At the revPBE level, NiSi (P213) (on the lattice of RuSi) shows a theoretical bandgap of 0.00 eV. In the lab, unstrained NiSi (Pnma) shows a band gap of 0 eV (a metal, no gap).
At the GW (G0W0 from LDA) level, ScInN2 (P4/mmm) (at 3 GPa) shows a theoretical bandgap of 1.19 eV.
At the r2SCAN level, YScO3 (yttrium scandate) (#140) shows a theoretical bandgap of 3.44 eV. In experiments on YScO3 (phase not stated), the band gap is 5.8 eV (film, co-sputtered on Ge).
According to GW (G0W0 from PBE), MoSeTe (#187) (+2.25% uniaxial deformation along [1-100], cell otherwise fixed) has a theoretical bandgap of 0.83 eV.
At the PBE level, LiNbO3-type nickel(II) titanate shows a theoretical bandgap of 1.18 eV.
According to PBEsol, InGa2N3 (#156) ((0001) in-plane biaxial strain of +3%, no out-of-plane cell relaxation) has a theoretical bandgap of 0.27 eV.
According to PBEsol, VTa2NbO8 (#6) has a theoretical bandgap of 0.00 eV.
According to HSE06@PBE, Mg3ZnO4 (Pmmm) (-1% uniaxial strain along [100]) has a theoretical bandgap of 4.96 eV.
At the HSE06@PBE level, wurtzite beryllium oxide (#186) shows a theoretical bandgap of 9.51 eV. In experiments on it, the band gap is 10.59 eV (wurtzite).
According to PBEsol, ordered GeS0.25Se0.5Te0.25 (#6) has a theoretical bandgap of 0.62 eV.
At the PBEsol0 level, SbPbPO6 (#149) (using the SbPbAsO6 cell parameters) shows a theoretical bandgap of 3.89 eV.
At the HSE06 level, ordered In0.5Ga0.5Se0.75Te0.25 (#156) shows a theoretical bandgap of 0.58 eV.
At the PBEsol level, ordered Ge0.25Si0.75O2 (#5) shows a theoretical bandgap of 4.78 eV.
At the WC level, ordered Sn0.5Ge0.5Se0.25S0.5Te0.25 (#1) shows a theoretical bandgap of 0.31 eV.
According to HSE06, H2ZrMoO6 (R-3) has a theoretical bandgap of 2.63 eV.
At the HSE06@PBE level, rutile-type zirconium dioxide (#136) ((100) plane strained biaxially by +2.4%) shows a theoretical bandgap of 5.37 eV. Measurements on unstrained ZrO2 (phase not stated) find a band gap of 5.68 eV.
At the HSE06 level, cubic cesium lead bromide (#221) shows a theoretical bandgap of 2.34 eV.
According to HSEsol, Al2NP (P-6m2) (remark: doubtful: the step to a band edge, which was taken from another method's bands, may not hold here) has a theoretical bandgap of 0.00 eV.
At the revPBE level, an ultrathin sheet of PbCl2 (lead(II) chloride) shows a theoretical bandgap of 3.21 eV.
At the HSE06@PBE level, ordered Sn0.25Si0.75 (#115) shows a theoretical bandgap of 0.70 eV.
At the HSE06 level, Cd2ZrTiO4S2 (I4mm) shows a theoretical bandgap of 1.91 eV.
At the HSE06@PBE level, CdSnO2 (P4mm) (at 1.5 GPa) shows a theoretical bandgap of 0.87 eV.
At the HSE06@PBE level, gamma-yttrium pyrosilicate ((001) in-plane biaxial strain of -2.25%, no out-of-plane cell relaxation) shows a theoretical bandgap of 7.00 eV.
According to PBE0@PBE, ZnSnO3 (zinc metastannate) (#161) ((0001) plane strained biaxially by -2.4%) has a theoretical bandgap of 3.63 eV. Experimentally, unstrained ZnSnO3 (R3c) has a band gap of 3.4 eV.
At the PBE level, TiVMoN3 (#156) (2 GPa) shows a theoretical bandgap of 0.00 eV.
At the PBE level, GeHfO3 (#38) (using the GeTiO3 cell parameters) shows a theoretical bandgap of 2.44 eV.
According to PBEsol+SOC, a sheet of WReS2Se2 has a theoretical bandgap of 0.00 eV.
According to HSE06@PBE, SnBi4Te7 (#164) ((0001) plane strained biaxially by +0.75%) (remark: doubtful: the step to a band edge, which was taken from another method's bands, may not hold here) has a theoretical bandgap of 0.51 eV.
At the RPBE level, ordered Sn0.5Ge0.5S0.5Se1.5 (#156) (remark: doubtful: so small a gap may close between the k-points) shows a theoretical bandgap of 0.02 eV.
At the PBE0 level, ScAlO3 (scandium aluminate) (#155) shows a theoretical bandgap of 7.07 eV.
According to GFN1-xTB (tight binding), ordered W0.75Mo0.25SSe (#25) has a theoretical bandgap of 1.35 eV.
According to PBEsol, scheelite-type silver pertechnetate (#88) (3 GPa) has a theoretical bandgap of 1.28 eV.